With RPBE+D3, we obtain for GeSSe [P3m1] a minimum optical phonon frequency ω_min at the Γ point (imaginary modes negative) of 139.0 cm⁻¹. Calculations on InGaAlN₃ [P3m1] with PET-OMat-S (machine-learned potential) yield a shear modulus (VRH average) of 121.0 GPa, an isotropic Young's modulus in the Voigt–Reuss–Hill (VRH) scheme of 300.4 GPa, an elastic constant C11 of 395.7 GPa, an elastic constant C12 of 120.2 GPa, an elastic constant C13 of 65.65 GPa and an elastic constant C33 of 443.1 GPa. Calculations on BaSrHfZrO₆ [P4/nmm] with SevenNet-0+D3(BJ) (machine-learned potential) yield an atomic volume of 15 Å3/atom. Calculations on NiCo₂Al₂ [P3m1] with PBE yield a density of states within about 0.2 eV of the Fermi energy of 1.138 states/eV per atom, a DOS spin polarization near EF of -58.87 % and a largest on-site spin moment of 1.478 μ_B. With PBE0@PBE, we obtain for Mg₂CdZnSe₄ [P3m1] a computed bandgap energy of 2.9 eV. With PBEsol, we obtain for CoAuCu [P3m1] (at 10 GPa) a density of states within about 0.2 eV of the Fermi energy of 0.916 states/eV per atom and a largest on-site spin moment of 1.636 μ_B. With r2SCAN+D3(BJ), we obtain for dirhodium trioxide [R3̄c] (+2% isotropic strain within the (0001) plane) an atomic volume of 11 Å3/atom. Calculations on cubic K₂AgSbCl₆ with GLLB-SC yield a computed bandgap energy of 2.2 eV. Calculations on B2 CoFe with revPBE yield a density of states within about 0.2 eV of the Fermi energy of 0.692 states/eV per atom, a DOS spin polarization near EF of -60.01 % and a largest on-site spin moment of 2.796 μ_B. Measurements on it find an ordered moment of 2.9 μB (for Fe, ordered alloy, neutron diffraction and magnetometer). With MACE-MPA-0 (machine-learned potential), we obtain for rocksalt rubidium chloride [Fm3̄m] (under 1.5 GPa pressure) an atomic volume of 34 Å3/atom. Experiment gives RbCl (Fm-3m) at ambient pressure a volume of 35.60 Å³/atom (diffraction). With PBE0, we obtain for ordered WS₀.₅Se₁.₅ [P3m1] a computed smallest direct gap of 2.484 eV. With MACE-MPA-0 (machine-learned potential), we obtain for SnGe₂SiO₈ [P3] (under 10 GPa pressure) an atomic volume of 16 Å3/atom. Calculations on Cr₄OS₃Br₄ [Pmm2] with r²SCAN yield a largest on-site spin moment of 3.084 μ_B. With SevenNet-l3i5 (machine-learned potential), we obtain for TiMo2NiGe8 [Pm] (-3% biaxial strain in the (010) plane) an energy difference ΔE with respect to the unstrained lattice of 10.14 meV/atom and a direction-averaged in-plane stress σip (positive for tension) of -3.229 GPa. With PBEsol, we obtain for Sn2GeSiO8 [I-4] an atomic volume of 10 Å3/atom. With PBE, we obtain for La4Fe3Sb8 [P-4m2] a net magnetic moment μ of 0.2 μB/atom. With PET-MAD-S 1.6 (machine-learned potential), we obtain for CaPt [P2₁3] an atomic volume of 22 Å3/atom. With PBEsol, we obtain for TaWCo₆ [P4/mmm] (-3.6% isotropic strain within the (001) plane) a computed bandgap energy of 0.0 eV. Calculations on Al6PAs5 [Pm] (-4.5% biaxial strain in the (001) plane) with GFN1-xTB (tight binding) yield an atomic volume of 20 Å3/atom. Calculations on MnNi₇O₈ [Fm3̄m] with PBE+U yield an atomic volume of 10 Å3/atom. Calculations on ordered Sn₀.₁₂₅Ge₀.₁₂₅Si₀.₇₅ [P4̄2m] (under 3 GPa pressure) with SevenNet-0 (machine-learned potential) yield an atomic volume of 21 Å3/atom. With PBE0, we obtain for InGaO₃ [R3c] (+1.6% isotropic strain within the (0001) plane) a computed bandgap energy of 3.9 eV. Experiment gives unstrained InGaO3 (β-Ga2O3 type, C2/m) a band gap of 3.3 eV (approximate). With PBE+U, we obtain for AgCdVF6 [P-31c] an atomic volume of 15 Å3/atom. Calculations on ordered Hf₀.₅Ti₀.₅O₂ [P4̄2₁m] with r²SCAN yield a directional harmonic mean hole mass ⟨1/mh*⟩⁻¹ of 2.201 m₀. With PBE, we obtain for CsCl-type YZn a lattice constant a of 3.580 Å, a calculated density of 5.585 g/cm³ and a nearest-neighbor distance averaged over all atoms of 3.100 Å. Measurements on YZn (Pm-3m) find a = 3.577 Å. Calculations on manganese bismuthide [P6₃/mmc] (under 6 GPa pressure) with LDA yield a density of states within about 0.2 eV of the Fermi energy of 1.430 states/eV per atom, an average band velocity magnitude at EF of 2.301 10⁵ m/s, a DOS spin polarization near EF of -56.65 % and a largest on-site spin moment of 2.420 μ_B. In the lab, MnBi (P63/mmc) at ambient pressure shows an ordered moment of 3.9 μB (single crystal, for Mn, 5 K, single-crystal neutron diffraction). Calculations on 1T-SnSSe (+0.75% isotropic strain within the (0001) plane) with PET-MAD-S 1.6+D3(BJ) (machine-learned potential) yield an atomic volume of 25 Å3/atom. With PBEsol, we obtain for ordered Zr₀.₅Hf₀.₅O₂ [P4/mmm] a minimum optical phonon frequency ω_min at the Γ point (imaginary modes negative) of -212.8 cm⁻¹. With PBE+D4, we obtain for ordered InSb₀.₅As₀.₅ [Cm] (ordered Cm structure) a formation energy from the elements of -0.1 eV per atom. With LDA, we obtain for ordered CrSe₀.₅Te₀.₅ [P4mm] a net magnetic moment μ of 0.1 μB/atom. With r²SCAN, we obtain for tungstic oxide [P4̄2₁m] (+2.4% biaxial strain in (001), no Poisson relaxation) (remark: doubtful) a directional harmonic mean hole mass ⟨1/mh*⟩⁻¹ of 1.893 m₀. With PBEsol, we obtain for nickel monoselenide [Fm3̄m] (+1% isotropic strain within the (001) plane) a density of states within about 0.2 eV of the Fermi energy of 0.738 states/eV per atom, an average band velocity magnitude at EF of 6.964 10⁵ m/s, an energy difference ΔE with respect to the unstrained lattice of 2.432 meV/atom and a direction-averaged in-plane stress σip (positive for tension) of 2.728 GPa.